Computed values

With r²SCAN, we obtain for SrCaZnN2 (I4mm, #107) a pressure derivative of the highest mode frequency of 6.2 cm-1/GPa, a Grüneisen constant of the highest-frequency vibration of 0.68, a minimum mode Grüneisen parameter γ_min (ω ≥ 50 cm-1) of 0.58 and a bulk modulus B of 77 GPa.

Calculations on Ca2GeS4 (Pnma, #62) with r²SCAN+rVV10 yield a pressure derivative of the highest mode frequency of 7.0 cm-1/GPa, a Grüneisen constant of the highest-frequency vibration of 0.77, a minimum mode Grüneisen parameter γ_min (ω ≥ 50 cm-1) of -1.9 and a bulk modulus B of 45 GPa.

Calculations on Rb2CoF6 (Fm-3m, #225) with r²SCAN+U (remark: In frozen waves, with the same functional and other k-points, the mode nearest to the one at 247 cm⁻¹ lies at 233, so that frequency is doubtful) yield a pressure derivative of the highest mode frequency of 3.6 cm-1/GPa, a Grüneisen constant of the highest-frequency vibration of 0.12, a minimum mode Grüneisen parameter γ_min (ω ≥ 50 cm-1) of 0.12 and a bulk modulus B of 22 GPa.

Measurements on ZnSiO3 (C2/c) find a bulk modulus of 73.9 GPa (single crystal, single-crystal X-ray P-V data to 1.92 GPa). Calculations on clinopyroxene ZnSiO3 with r²SCAN yield a pressure derivative of the highest mode frequency of -1.6 cm-1/GPa, a Grüneisen constant of the highest-frequency vibration of -0.10 and a bulk modulus B of 68 GPa.

Calculations on PbSe3 (P21/m, #11) with r²SCAN+rVV10 yield a pressure derivative of the highest mode frequency of -3.9 cm-1/GPa, a Grüneisen constant of the highest-frequency vibration of -0.20, a minimum mode Grüneisen parameter γ_min (ω ≥ 50 cm-1) of -0.3 and a bulk modulus B of 18 GPa.

Calculations on YCu2Si2 (I4/mmm, #139) with r²SCAN yield a pressure derivative of the highest mode frequency of 5.9 cm-1/GPa, a Grüneisen constant of the highest-frequency vibration of 1.66, a minimum mode Grüneisen parameter γ_min (ω ≥ 50 cm-1) of 1.6 and a bulk modulus B of 125 GPa.

Calculations on HfPdGa (P-62c, #190) with r²SCAN yield a pressure derivative of the highest mode frequency of 2.9 cm-1/GPa, a Grüneisen constant of the highest-frequency vibration of 1.96, a minimum mode Grüneisen parameter γ_min (ω ≥ 50 cm-1) of 1.3 and a bulk modulus B of 157 GPa.

With r²SCAN, we obtain for MnCr2S4 (C2/m) a pressure derivative of the highest mode frequency of 4.7 cm-1/GPa, a Grüneisen constant of the highest-frequency vibration of 0.89, a minimum mode Grüneisen parameter γ_min (ω ≥ 50 cm-1) of 0.1 and a bulk modulus B of 70 GPa.

With r²SCAN, we obtain for D03 Ta3W a pressure derivative of the highest mode frequency of 1.4 cm-1/GPa, a Grüneisen constant of the highest-frequency vibration of 1.76, a minimum mode Grüneisen parameter γ_min (ω ≥ 50 cm-1) of 1.76 and a bulk modulus B of 229 GPa.

Calculations on Hg4Te2SeS (I-42m) with r²SCAN+rVV10 yield a pressure derivative of the highest mode frequency of 8.3 cm-1/GPa, a Grüneisen constant of the highest-frequency vibration of 1.73, a minimum mode Grüneisen parameter γ_min (ω ≥ 50 cm-1) of 1.3 and a bulk modulus B of 49 GPa.

With r²SCAN, we obtain for W5Si3-type Cr5Si3 (remark: In frozen waves, with the same functional and other k-points, the mode nearest to the one at 97 cm⁻¹ lies at 126, so that frequency is doubtful) a pressure derivative of the highest mode frequency of 7.2 cm-1/GPa, a Grüneisen constant of the highest-frequency vibration of 1.80, a minimum mode Grüneisen parameter γ_min (ω ≥ 50 cm-1) of 0.95 and a bulk modulus B of 140 GPa.

With r²SCAN+U, we obtain for SrFe3O(PO4)3 (P21/m, #11) a pressure derivative of the highest mode frequency of 3.4 cm-1/GPa, a Grüneisen constant of the highest-frequency vibration of 0.25, a minimum mode Grüneisen parameter γ_min (ω ≥ 50 cm-1) of -4.7 and a bulk modulus B of 88 GPa.

Calculations on Ca4Al6O12S (I-43m) with r²SCAN yield a pressure derivative of the highest mode frequency of 7.1 cm-1/GPa, a Grüneisen constant of the highest-frequency vibration of 0.76, a minimum mode Grüneisen parameter γ_min (ω ≥ 50 cm-1) of -8.4 and a bulk modulus B of 96 GPa.

Experimentally, Cu2O (Pn-3m) has a bulk modulus of 111.96 GPa (298 K, adiabatic). Calculations on Cu2O (Cmcm, #63) with r²SCAN yield a pressure derivative of the highest mode frequency of 6.3 cm-1/GPa, a Grüneisen constant of the highest-frequency vibration of 0.58, a minimum mode Grüneisen parameter γ_min (ω ≥ 50 cm-1) of -0.63 and a bulk modulus B of 63 GPa.

In experiments on GdAlO3 (Pnma), the bulk modulus is 191 GPa (orthorhombic perovskite, single crystal, single-crystal XRD). Calculations on orthorhombic GdAlO3 with r²SCAN yield a pressure derivative of the highest mode frequency of 6.0 cm-1/GPa, a Grüneisen constant of the highest-frequency vibration of 1.62, a minimum mode Grüneisen parameter γ_min (ω ≥ 50 cm-1) of -1.29 and a bulk modulus B of 202 GPa.

Experiment gives Mn3Ge (hexagonal kagome, antiferromagnetic, P63/mmc) a bulk modulus of 65.9 GPa (single crystal, 300 K, resonant ultrasound spectroscopy). Calculations on Cu3Au-type Mn3Ge with r²SCAN yield a pressure derivative of the highest mode frequency of 5.5 cm-1/GPa, a Grüneisen constant of the highest-frequency vibration of 1.71, a minimum mode Grüneisen parameter γ_min (ω ≥ 50 cm-1) of 1.48 and a bulk modulus B of 84 GPa.

Calculations on paralaurionite (Pb(OH)Cl) with r²SCAN+rVV10 yield a pressure derivative of the highest mode frequency of 4.3 cm-1/GPa, a Grüneisen constant of the highest-frequency vibration of 0.04, a minimum mode Grüneisen parameter γ_min (ω ≥ 50 cm-1) of -0.56 and a bulk modulus B of 37 GPa.

Calculations on La2MoO6 (I-42m, #121) with r²SCAN yield a pressure derivative of the highest mode frequency of 5.5 cm-1/GPa, a Grüneisen constant of the highest-frequency vibration of 0.61, a minimum mode Grüneisen parameter γ_min (ω ≥ 50 cm-1) of -2.6 and a bulk modulus B of 107 GPa.

Calculations on CoRu3 (P-6m2, #187) with r²SCAN yield a pressure derivative of the highest mode frequency of 2.9 cm-1/GPa, a Grüneisen constant of the highest-frequency vibration of 3.08, a minimum mode Grüneisen parameter γ_min (ω ≥ 50 cm-1) of 1.39 and a bulk modulus B of 289 GPa.

Calculations on YPd2Sb (Fm-3m) with r²SCAN yield a pressure derivative of the highest mode frequency of 2.9 cm-1/GPa, a Grüneisen constant of the highest-frequency vibration of 2.10, a minimum mode Grüneisen parameter γ_min (ω ≥ 50 cm-1) of 2.1 and a bulk modulus B of 115 GPa.

With r²SCAN+rVV10, we obtain for SrLaAgTe3 (Cmcm, #63) a pressure derivative of the highest mode frequency of 3.0 cm-1/GPa, a Grüneisen constant of the highest-frequency vibration of 0.80, a minimum mode Grüneisen parameter γ_min (ω ≥ 50 cm-1) of 0.8 and a bulk modulus B of 38 GPa.

Measurements on Fe3Al (Fm-3m) find a bulk modulus of 136 GPa (298 K, isothermal). With r²SCAN, we obtain for Fe3Al (Fm-3m) a pressure derivative of the highest mode frequency of 3.3 cm-1/GPa, a Grüneisen constant of the highest-frequency vibration of 1.40, a minimum mode Grüneisen parameter γ_min (ω ≥ 50 cm-1) of 1.4 and a bulk modulus B of 150 GPa.

Calculations on SrMg5Sb4 (P-3m1, #164) with r²SCAN+rVV10 yield a pressure derivative of the highest mode frequency of 5.4 cm-1/GPa, a Grüneisen constant of the highest-frequency vibration of 0.95, a minimum mode Grüneisen parameter γ_min (ω ≥ 50 cm-1) of 0.93 and a bulk modulus B of 45 GPa.

With r²SCAN, we obtain for CdZn4Se4S (Imm2, #44) a pressure derivative of the highest mode frequency of 8.1 cm-1/GPa, a Grüneisen constant of the highest-frequency vibration of 1.67, a minimum mode Grüneisen parameter γ_min (ω ≥ 50 cm-1) of -1.2 and a bulk modulus B of 64 GPa.

Experimentally, Al2O3 (R-3c) has a bulk modulus of 255 GPa. With r²SCAN, we obtain for α-Al2O3 (R-3c) a pressure derivative of the highest mode frequency of 3.9 cm-1/GPa, a Grüneisen constant of the highest-frequency vibration of 1.32, a minimum mode Grüneisen parameter γ_min (ω ≥ 50 cm-1) of 0.93 and a bulk modulus B of 256 GPa.

Calculations on La2MgRuO6 (R-3) with r²SCAN yield a pressure derivative of the highest mode frequency of 6.2 cm-1/GPa, a Grüneisen constant of the highest-frequency vibration of 1.45, a minimum mode Grüneisen parameter γ_min (ω ≥ 50 cm-1) of 0.34 and a bulk modulus B of 166 GPa.

Calculations on CaSn2Te3 (Immm) with r²SCAN+rVV10 yield a pressure derivative of the highest mode frequency of 8.7 cm-1/GPa, a Grüneisen constant of the highest-frequency vibration of 2.22, a minimum mode Grüneisen parameter γ_min (ω ≥ 50 cm-1) of -0.2 and a bulk modulus B of 45 GPa.

With r²SCAN, we obtain for B2 ScCd (Pm-3m, #221) a pressure derivative of the highest mode frequency of 4.3 cm-1/GPa, a Grüneisen constant of the highest-frequency vibration of 1.80, a minimum mode Grüneisen parameter γ_min (ω ≥ 50 cm-1) of 1.8 and a bulk modulus B of 73 GPa.

Calculations on ordered Mg0.5Hg0.5Se (R3m, #160) with r²SCAN+rVV10 yield a pressure derivative of the highest mode frequency of 9.9 cm-1/GPa, a Grüneisen constant of the highest-frequency vibration of 1.84, a minimum mode Grüneisen parameter γ_min (ω ≥ 50 cm-1) of 1.06 and a bulk modulus B of 51 GPa.

Calculations on Cu2(PO4)F (C2/c, #15) with r²SCAN yield a pressure derivative of the highest mode frequency of 5.1 cm-1/GPa, a Grüneisen constant of the highest-frequency vibration of 0.58 and a bulk modulus B of 130 GPa.

Experiment gives AlP (F-43m) a bulk modulus of 95 GPa. Calculations on zinc-blende AlP (F-43m) with r²SCAN yield a pressure derivative of the highest mode frequency of 5.9 cm-1/GPa, a Grüneisen constant of the highest-frequency vibration of 1.22, a minimum mode Grüneisen parameter γ_min (ω ≥ 50 cm-1) of 1.22 and a bulk modulus B of 90 GPa.

With r²SCAN, we obtain for Fe6Ge2Si (P-62m, #189) a pressure derivative of the highest mode frequency of 3.0 cm-1/GPa, a Grüneisen constant of the highest-frequency vibration of 1.16, a minimum mode Grüneisen parameter γ_min (ω ≥ 50 cm-1) of 1.0 and a bulk modulus B of 172 GPa.